Computed values

| Compound | Symmetry | System | Functional | Remark | Result | experiment |
|---|---|---|---|---|---|---|
| Rb2HgZnF6 | Fm-3m | - | DFT-HSE06 | - | theoretical lowest direct band-gap energy E<sub>dir</sub> 3.686 eV | - |
| Al1 Be1 In1 S4 | I-4 | - | MACE-MPA-0 (machine-learned potential) | - | G<sub>VRH</sub> 26.05 GPa; VRH Young's modulus 66.93 GPa; C<sub>11</sub> 72.66 GPa; C<sub>12</sub> 37.99 GPa; C<sub>13</sub> 43.23 GPa; C<sub>33</sub> 72.24 GPa | - |
| La1 Pd1 Pt2 Si2 | P-3m1 | - | r2SCAN+SOC | - | theoretical energy band gap 0.00 eV | - |
| Ag2 In2 Sb1 Sn1 | P-4m2 | - | rVV10 | - | mean atomic volume 26.8 Å³/atom | - |
| H3 I3 Se3 Ti2 Zr1 | Cm | - | r2SCAN+D3(BJ) | - | hole effective mass (harmonic mean over directions) 1.103 m_0; maximum zone-centre vibrational frequency of the computational cell 1080 cm^-1; mixing energy relative to ZrSeHI and TiSeHI in the R3m structure 10.86 meV/atom | - |
| N1 O3 Y3 | R-3m | - | r2SCAN+rVV10 | - | electron effective mass 0.57 m_0 | - |
| Ag3VS3Se | R3m | - | r2SCAN+SOC | - | formation energy from the elements -0.47 eV/atom | - |
| D022 VAl<sub>3</sub> | - | +1% biaxial strain in the (110) plane | DFT (LDA) | - | theoretical energy band gap 0.00 eV | - |
| Be1 Hg2 Mg1 S6 Zn2 | Cm | - | DFT-r2SCAN | - | mass density 4.990 g/cm3; average nearest-neighbor distance 2.306 Å; unit-cell parameter a 20.36 Å; cell parameter along the b axis 3.855 Å; cell parameter along the c axis 6.424 Å; β angle of the conventional unit cell 90.05 degrees | - |
| Ag3 Pd5 | Cmmm | - | PBEsol+DMFT | - | max. long-lived d moment (PM state) 0.064 Bohr magnetons; largest equal-time local magnetic moment of any d shell 0.637 Bohr magnetons; quasiparticle mass renormalisation 1.105 | - |
| CaScZn4 | Pmmm | -1% biaxial strain in the (001) plane | DFT-HSE06 | without LO-TO splitting | highest phonon wavenumber at q = 0 (without LO–TO splitting) 232 cm^-1 | - |
| Al1 As2 Ga3 Sb2 | C2 | - | DFT-r2SCAN | - | formation energy from the elements -0.35 eV/atom | - |
| Ag1 Cl7 Cs1 Rb1 | I-4m2 | - | r2SCAN+D4 | doubtful | mean high-frequency relative permittivity 5.197; long-wavelength index of refraction (isotropic average) 2.280 | - |
| tetradymite-type Sb<sub>2</sub>SeTe<sub>2</sub> | - | - | DFT (LDA) | - | mean atomic volume 29.5 Å³/atom | volume 30.32 Å³/atom (302 K, diffraction) |
| Hf2 S1 | P6<sub>3</sub>/mmc | -1.5% biaxial strain in the (0001) plane | rSCAN | - | theoretical energy band gap 0.00 eV | - |
| Fe1 Pt2 Rh1 | I-4m2 | at 4 GPa | r2SCAN+rVV10 | - | magnetic moment per atom 1.11 μ_B/atom | - |
| In2AlAs2Sb | I-4m2 | - | DFT-r2SCAN | - | mean atomic volume 28.5 Å³/atom | - |
| Ti3 W1 | Amm2 | - | DFT-HSE06 | - | theoretical energy band gap 0.00 eV | - |
| Pt1 Ru3 | Pm-3m | on the lattice of PtCu3 | DFT-HSE06 | - | theoretical energy band gap 0.00 eV | - |
| Al2 Ge1 Mn2 Si1 | Imma | - | DFT-r2SCAN | - | formation energy from the elements -0.25 eV/atom | - |
| Ga1 Hf3 In2 Ir3 Mg3 | Imm2 | - | vdW-DF3-opt1 | doubtful | hole effective mass (harmonic mean over directions) 0.569 m_0 | - |
| Ga1 P1 W2 | P4mm | - | r2SCAN+rVV10 | - | near-Fermi-level density of states (DOS, window half-width ≈ 0.2 eV) 0.253 states/eV per atom; mean magnitude of the group velocity on the Fermi surface 3.907 10⁵ m/s | - |
| Ga1 N5 Y4 | C2/m | - | HISS | - | theoretical energy band gap 2.12 eV | - |
| PtPd2Al | P4/mmm | on the lattice of PtPd2In | DFT-r2SCAN | - | lowest optical-branch frequency at the BZ center (negative for an imaginary mode) 66.67 cm^-1 | - |
| C2 Ga1 Si1 Ti4 | P-6m2 | - | PBEsol+DMFT | - | max. long-lived d moment (PM state) 0.088 Bohr magnetons; largest equal-time local magnetic moment of any d shell 1.567 Bohr magnetons; quasiparticle mass renormalisation 1.102 | - |
| GaAl5As6 | Pmm2 | - | GFN1-xTB (tight binding) | - | mean atomic volume 22.0 Å³/atom | - |
| Ag2 As3 Cu1 Sr3 | R32 | -3% biaxial strain in the (10-10) plane, other dimensions held | PBEsol+D3(BJ) | - | near-Fermi-level density of states (DOS, window half-width ≈ 0.2 eV) 0.188 states/eV per atom | - |
| PbSnS3 | C2/m | - | DFT-PBEsol | doubtful: the gap is so narrow that the bands may be inverted | hole effective mass (harmonic mean over directions) 0.569 m_0 | - |
| rock-salt BaO | Fm-3m | -1% biaxial strain in the (001) plane | PET-OMat-S (machine-learned potential) | - | mean atomic volume 21.8 Å³/atom | - |
| Au1 La2 Rh1 | R3m | - | LDA+SOC | - | near-Fermi-level density of states (DOS, window half-width ≈ 0.2 eV) 0.545 states/eV per atom; mean magnitude of the group velocity on the Fermi surface 3.234 10⁵ m/s | - |
| MnRhSb | F-43m | - | PBEsol+SOC | - | magnetic moment per atom 1.12 μ_B/atom | saturation moment per atom 1.21 μB (C1_b half-Heusler) |
| FeCoS2 | P-4m2 | - | DFT-r2SCAN | doubtful: it includes the strain energy of another functional's geometry | mixing energy relative to FeS and CoS in the P4/nmm structure -31.52 meV/atom | - |